Q: What does MACE-MPA-0 (machine-learned potential) give for Sc2GaP (Cmcm) (remark: without LO-TO splitting)?
A: The maximum zone-center phonon frequency (no LO-TO splitting) is 357 cm⁻¹.

Task: estimate the MACE-MPA-0 (machine-learned potential) result for the niobium nickel silicide NbNi₃Si₄ (R3, No. 146) (remark: without LO-TO splitting).
Answer: maximum zone-center phonon frequency (no LO-TO splitting) 385 cm⁻¹

Q: What does r2SCAN+D3(BJ) give for BiPSe2I2 (Pm) (remark: without LO-TO splitting)?
A: The maximum zone-center phonon frequency (no LO-TO splitting) is 332 cm⁻¹.

Task: estimate the PET-MAD-S 1.6 (machine-learned potential) result for Cl₄SeTe₃Zr₂ (Cm, No. 8) (+4.5% shear strain between [100] and [010]) (remark: without LO-TO splitting).
Answer: maximum zone-center phonon frequency (no LO-TO splitting) 274 cm⁻¹

Task: estimate the PBEsol result for chalcopyrite AgGaS₂ (remark: without LO-TO splitting).
Answer: maximum zone-center phonon frequency (no LO-TO splitting) 352 cm⁻¹
In experiments on it, the highest zone-centre phonon is 368 cm⁻¹ (a transverse E mode).

Q: What does SevenNet-0+D3(BJ) (machine-learned potential) give for the strontium zinc gallium oxide SrZnGa₂O₅ (C2, No. 5) (remark: without LO-TO splitting)?
A: The maximum zone-center phonon frequency (no LO-TO splitting) is 734 cm⁻¹.

Q: What does PBEsol give for the Na-Cd-Bi compound NaCdBi (F-43m, No. 216) (remark: without LO-TO splitting)?
A: The maximum zone-center phonon frequency (no LO-TO splitting) is 161 cm⁻¹.

Task: estimate the PBEsol result for the tin phosphide SnP₃ (Pmm2, No. 25) (on the lattice of SnAs3) (remark: without LO-TO splitting).
Answer: maximum zone-center phonon frequency (no LO-TO splitting) 332 cm⁻¹

Task: estimate the r²SCAN result for the Au-Cu compound Au₄Cu (I4/mmm, No. 139) (remark: without LO-TO splitting).
Answer: maximum zone-center phonon frequency (no LO-TO splitting) 191 cm⁻¹

Task: estimate the PBEsol result for the Rh-Ag-Zn compound RhAg₃Zn₄ (P4/mmm, No. 123) (remark: without LO-TO splitting).
Answer: maximum zone-center phonon frequency (no LO-TO splitting) 208 cm⁻¹

Task: estimate the HISS result for the molybdenum iron silicide MoFe₃Si₂ (P4/mmm, No. 123) (-0.8% uniaxial strain along [001]) (remark: doubtful: the k-mesh, or the interpolation on it, may be too coarse; without LO-TO splitting).
Answer: maximum zone-center phonon frequency (no LO-TO splitting) 496 cm⁻¹

Task: estimate the r²SCAN result for Li4Zr2Se3S3 (Cm) (remark: without LO-TO splitting).
Answer: maximum zone-center phonon frequency (no LO-TO splitting) 444 cm⁻¹

Q: What does LDA give for stannite Cu₂GeS₄Zn (remark: without LO-TO splitting)?
A: The maximum zone-center phonon frequency (no LO-TO splitting) is 375 cm⁻¹.

Q: What does PBEsol give for CdMgSSe (P3m1, No. 156) (at 4 GPa) (remark: without LO-TO splitting)?
A: The maximum zone-center phonon frequency (no LO-TO splitting) is 355 cm⁻¹.

Q: What does r²SCAN give for Ca₄S₃Se (P4/mmm, No. 123) (remark: without LO-TO splitting)?
A: The maximum zone-center phonon frequency (no LO-TO splitting) is 286 cm⁻¹.

Q: What does PBEsol give for MgO₄Se (I-4, No. 82) (+1.5% biaxial strain in the (001) plane, other dimensions held) (remark: without LO-TO splitting)?
A: The maximum zone-center phonon frequency (no LO-TO splitting) is 888 cm⁻¹.